{"formula": "rhombohedral SrNiCuGa", "sg": "R3m", "xc": "MACE-MPA-0 (machine-learned potential)", "remark": "without LO-TO splitting", "highest phonon wavenumber at q = 0 (without LO–TO splitting) [cm⁻¹]": 210}
{"formula": "rock salt MgSe", "case": "-1% [111] uniaxial strain", "xc": "PBEsol", "remark": "without LO-TO splitting", "highest phonon wavenumber at q = 0 (without LO–TO splitting) [cm⁻¹]": 197}
{"formula": "ZnMoO4", "sg": "P2/c", "case": "+3% uniaxial strain along [001]", "xc": "HSE06", "remark": "without LO-TO splitting", "highest phonon wavenumber at q = 0 (without LO–TO splitting) [cm⁻¹]": 916, "experimental value": "unstrained ZnMoO4 (P2/c): highest zone-centre phonon = 878 cm⁻¹ (powder, FT-Raman)"}
{"formula": "tetragonal TiAgAl6", "sg": "P4/mmm", "xc": "EAM (force field)", "remark": "without LO-TO splitting", "highest phonon wavenumber at q = 0 (without LO–TO splitting) [cm⁻¹]": 282}
{"formula": "cristobalite-type BAsO4", "case": "-1.2% isotropic strain within the (110) plane", "xc": "PET-MAD-S 1.6 (machine-learned potential)", "remark": "without LO-TO splitting", "highest phonon wavenumber at q = 0 (without LO–TO splitting) [cm⁻¹]": 967}
{"formula": "orthorhombic NaYSeTe", "sg": "I2_12_12_1", "xc": "SevenNet-0 (machine-learned potential)", "remark": "without LO-TO splitting", "highest phonon wavenumber at q = 0 (without LO–TO splitting) [cm⁻¹]": 209}
{"formula": "hexagonal ZnS", "sg": "P6_3mc", "xc": "PBEsol", "remark": "without LO-TO splitting", "highest phonon wavenumber at q = 0 (without LO–TO splitting) [cm⁻¹]": 339, "experimental value": "ZnS (F-43m): highest zone-centre phonon = 277 cm⁻¹ (Raman scattering at room temperature)"}
{"formula": "tetragonal Ag2AuIn", "sg": "P4/mmm", "xc": "r2SCAN", "remark": "without LO-TO splitting", "highest phonon wavenumber at q = 0 (without LO–TO splitting) [cm⁻¹]": 145}
{"formula": "Ga2Al3PBi4", "sg": "R3m", "xc": "SevenNet-0 (machine-learned potential)", "remark": "without LO-TO splitting", "highest phonon wavenumber at q = 0 (without LO–TO splitting) [cm⁻¹]": 421}
{"formula": "rhombohedral Cd3HgTe4", "sg": "R3m", "case": "+2.25% strain along the [1-100] axis, no transverse cell relaxation", "xc": "HSE06", "remark": "without LO-TO splitting", "highest phonon wavenumber at q = 0 (without LO–TO splitting) [cm⁻¹]": 151}
{"formula": "monoclinic Y2CoSn3", "sg": "Cm", "xc": "PET-OMat-S (machine-learned potential)", "remark": "without LO-TO splitting", "highest phonon wavenumber at q = 0 (without LO–TO splitting) [cm⁻¹]": 256}
{"formula": "tetragonal TiAuIn2", "sg": "P4/mmm", "xc": "PBEsol", "remark": "without LO-TO splitting", "highest phonon wavenumber at q = 0 (without LO–TO splitting) [cm⁻¹]": 227}
{"formula": "trigonal CsTiO6Cl", "sg": "P312", "xc": "r2SCAN+D3(BJ)-ATM", "remark": "without LO-TO splitting", "highest phonon wavenumber at q = 0 (without LO–TO splitting) [cm⁻¹]": 770}
{"formula": "monoclinic FrBrCl", "sg": "C2/m", "case": "external pressure of 1 GPa", "xc": "r2SCAN", "remark": "without LO-TO splitting", "highest phonon wavenumber at q = 0 (without LO–TO splitting) [cm⁻¹]": 242}
{"formula": "monoclinic YSeO3F", "sg": "P2_1/m", "xc": "r2SCAN", "remark": "without LO-TO splitting", "highest phonon wavenumber at q = 0 (without LO–TO splitting) [cm⁻¹]": 866}
{"formula": "cubic TaNi5", "sg": "F-43m", "xc": "LDA", "remark": "without LO-TO splitting", "highest phonon wavenumber at q = 0 (without LO–TO splitting) [cm⁻¹]": 482}
{"formula": "trigonal Ta2Nb2CN", "sg": "P3m1", "case": "ε_biax = +2% in the (11-20) plane, all other strains zero", "xc": "r2SCAN", "remark": "without LO-TO splitting", "highest phonon wavenumber at q = 0 (without LO–TO splitting) [cm⁻¹]": 620}
{"formula": "Mg2Zn2S3Se", "sg": "P3m1", "case": "+2% uniaxial strain along [11-20]", "xc": "r2SCAN", "remark": "without LO-TO splitting", "highest phonon wavenumber at q = 0 (without LO–TO splitting) [cm⁻¹]": 386}
{"formula": "KNbO3", "sg": "P4mm", "xc": "optB88-vdW", "remark": "without LO-TO splitting", "highest phonon wavenumber at q = 0 (without LO–TO splitting) [cm⁻¹]": 573, "experimental value": "KNbO3 (orthorhombic perovskite, Amm2): highest zone-centre phonon = 602 cm⁻¹ (ceramic, 300 K, Raman scattering)"}
{"formula": "tetragonal NaAgAl2S4", "sg": "I-4", "case": "+1% isotropic strain within the (001) plane", "xc": "HISS", "remark": "without LO-TO splitting", "highest phonon wavenumber at q = 0 (without LO–TO splitting) [cm⁻¹]": 457}
{"formula": "Fe2Co", "sg": "P-3m1", "case": "+1.5% biaxial strain in the (0001) plane", "xc": "EAM (force field)", "remark": "without LO-TO splitting", "highest phonon wavenumber at q = 0 (without LO–TO splitting) [cm⁻¹]": 305}
{"formula": "cubic Mo6GaSi", "sg": "Pm-3", "xc": "PBEsol", "remark": "without LO-TO splitting", "highest phonon wavenumber at q = 0 (without LO–TO splitting) [cm⁻¹]": 322}
{"formula": "orthorhombic Al5As3Se3", "sg": "Pmm2", "xc": "r2SCAN", "remark": "without LO-TO splitting", "highest phonon wavenumber at q = 0 (without LO–TO splitting) [cm⁻¹]": 425}
{"formula": "tetragonal NbZrTa2Ge2", "sg": "I4mm", "xc": "r2SCAN", "remark": "without LO-TO splitting", "highest phonon wavenumber at q = 0 (without LO–TO splitting) [cm⁻¹]": 257}